wurtzite GaN: calculated and measured properties

C13
- calculated, BLYP: 64.5 GPa
- calculated, revPBE: 74.6 GPa
- calculated, optB88-vdW: 79.55 GPa
- calculated, PBE: 78.22 GPa
- calculated, HSE06: 91.68 GPa
- calculated, LDA: 100.4 GPa
- calculated, r²SCAN: 94.46 GPa
- calculated, r²SCAN+rVV10: 98.5 GPa
- calculated, MACE-MPA-0+D3(BJ) (machine-learned potential): 62.51 GPa
- calculated, PBEsol: 92.34 GPa
- calculated, vdW-DF-cx: 89.6 GPa
- calculated, PBE0: 97.4 GPa
- calculated, Stillinger-Weber (force field): 124 GPa
- calculated, B3LYP: 80.9 GPa
- expt.: 106 GPa (wurtzite, single crystal, bulk)

Lattice thermal conductivity at 300 K
- calculated, Slack's formula on r²SCAN+rVV10's elastic constants: 41.3 W/(m K)
- calculated, PET-OMat-S (machine-learned potential): 188.6 W/(m K)
- calculated, PET-OMAD-S+D3(BJ) (machine-learned potential): 224.2 W/(m K)
- calculated, PET-MAD-S 1.6 (machine-learned potential): 216.3 W/(m K)
- calculated, PET-OMat-S+D3(BJ) (machine-learned potential): 213.2 W/(m K)
- calculated, PET-OMAD-S (machine-learned potential): 206.1 W/(m K)
- calculated, r²SCAN: 232.8 W/(m K)
- calculated, Slack's formula on r²SCAN's elastic constants: 43.2 W/(m K)
- calculated, Boltzmann equation in r²SCAN: 230.5 W/(m K)
- calculated, Boltzmann equation in the hybrid HSE06, by the Boltzmann equation in HSE06: 235 W/(m K)
- calculated, Boltzmann equation in the hybrid HSE06: 235.1 W/(m K)
- calculated, PBEsol: 223.9 W/(m K)
- expt.: 210 W/(m K) (thermal conductivity, hexagonal)
- expt.: 2 W/(cm K), or 200 W/(m K) (thermal conductivity, wurtzite)

Highest zone-center phonon (calculated without LO-TO splitting)
- calculated, SCAN: 689 cm⁻¹
- calculated, vdW-DF-C09: 665.3 cm⁻¹
- calculated, PBE: 654 cm⁻¹
- calculated, HSE06+D3: 727 cm⁻¹
- calculated, revPBE+D3(BJ): 681.8 cm⁻¹
- calculated, r²SCAN: 696.7 cm⁻¹
- calculated, revPBE: 642.7 cm⁻¹
- calculated, LDA: 698.8 cm⁻¹
- calculated, vdW-DF2: 614.6 cm⁻¹
- calculated, B3LYP: 688 cm⁻¹
- calculated, HSE06: 708 cm⁻¹
- calculated, PET-MAD-S 1.6+D3(BJ) (machine-learned potential): 690.5 cm⁻¹
- calculated, r²SCAN+D3(BJ): 704.5 cm⁻¹
- calculated, PBE0: 710 cm⁻¹
- expt.: 692 cm⁻¹ (300 K, inelastic x-ray scattering)

Shear modulus
- calculated, vdW-DF2: 99.8 GPa
- calculated, PBEsol+D3(BJ): 100.9 GPa
- calculated, SevenNet-l3i5 (machine-learned potential): 94.85 GPa
- calculated, r²SCAN+D3: 115 GPa
- calculated, optB88-vdW: 101.4 GPa
- calculated, r²SCAN: 114 GPa
- calculated, PET-OMAD-S (machine-learned potential): 102.4 GPa
- calculated, PBEsol: 107.2 GPa
- calculated, MACE-MPA-0 (machine-learned potential): 102 GPa
- calculated, PBE0: 117 GPa
- calculated, AM05: 108 GPa
- calculated, LDA: 111.4 GPa
- calculated, HSE06: 116 GPa
- calculated, PBE: 104.1 GPa
- expt.: 120 GPa (isotropic average)
- expt.: 123 GPa (isotropic average of measured elastic constants)
- expt.: 121 GPa (wurtzite, single crystal, indentation)

C12
- calculated, HSE06: 130.8 GPa
- calculated, LAK: 115 GPa
- calculated, PBE0: 134 GPa
- calculated, optB88-vdW: 112.8 GPa
- calculated, PBEsol+D3(BJ): 125.4 GPa
- calculated, revPBE: 106 GPa
- calculated, vdW-DF2: 87.4 GPa
- calculated, PET-OMat-S+D3(BJ) (machine-learned potential): 106.8 GPa
- calculated, PBEsol: 127.5 GPa
- calculated, r²SCAN0: 145 GPa
- calculated, PET-OMAD-S (machine-learned potential): 130.2 GPa
- calculated, BEEF-vdW: 106 GPa
- calculated, PBE: 111.6 GPa
- calculated, LDA: 135.4 GPa
- expt.: 145 GPa (wurtzite)

Density
- calculated, HSE06: 6.11 g/cm³
- calculated, HSE06+D3: 6.25 g/cm³
- calculated, PBEsol: 6.113 g/cm³
- calculated, r²SCAN+D4: 6.15 g/cm³
- calculated, r²SCAN: 6.11 g/cm³
- calculated, LDA: 6.268 g/cm³
- calculated, r²SCAN+rVV10: 6.15 g/cm³
- calculated, r²SCANh: 6.16 g/cm³
- calculated, PBE: 5.909 g/cm³
- expt.: 6.07 g/cm³ (hexagonal)